Calculated properties

cubic GaP; B3LYP; calculated smallest direct gap 3.062 eV [expt.: smallest direct gap = 2.74 eV (gap at the Γ point)]
zinc blende Si0.5Ge0.5, -2.4% (001) biaxial strain, out-of-plane dimension fixed; GW (G₀W₀@PBE); calculated smallest direct gap 2.946 eV
wurtzite BP (P63mc); PBEsol; calculated smallest direct gap 2.684 eV [expt.: BP (F-43m): smallest direct gap = 4.25 eV (film, photo- and electroreflectance)]
delafossite YCuO2 (R-3m); vdW-DF2; calculated smallest direct gap 3.023 eV
MgZn2Se2Te (P3m1); PBEsol; calculated smallest direct gap 0.810 eV
NaInO2 (R-3m), biaxially strained by +3.6% in the (0001) plane; PBEsol; calculated smallest direct gap 1.891 eV [expt.: unstrained NaInO2 (rhombohedral delafossite, R-3m): band gap = 3.9 eV (powder, diffuse reflectance spectroscopy)]
wurtzite ZnS (P63mc), +3% (0001) biaxial strain, out-of-plane dimension fixed; PBEsol; calculated smallest direct gap 1.911 eV [expt.: unstrained ZnS (2H, P63mc): band gap = 3.91 eV (2 K, gap at Gamma)]
cubic BAs (F-43m), biaxially strained by +1% in the (001) plane; HSE06+D3(BJ); calculated smallest direct gap 3.943 eV [expt.: unstrained BAs (F-43m): smallest direct gap = 4.12 eV (298 K, ellipsometry)]
cubic AlAs, [111] axis strained uniaxially by -1%; GW (G₀W₀@PBE); calculated smallest direct gap 2.684 eV [expt.: unstrained AlAs (zincblende, F-43m): smallest direct gap = 3.03 eV (300 K, excitonic gap, photoluminescence)]
wurtzite CdS (P63mc), biaxially strained by +1.5% in the (0001) plane; PBE; calculated smallest direct gap 1.048 eV [expt.: unstrained CdS (wurtzite, P63mc): band gap = 2.5 eV (bulk)]
PtS (P42/mmc), [001] axis strained uniaxially by -2.25%; PBEsol; calculated smallest direct gap 0.659 eV [expt.: unstrained PtS (P42/mmc): optical gap = 0.8 eV (298 K)]
KAsF6 (R-3m); GW (G₀W₀@PBE); calculated smallest direct gap 9.928 eV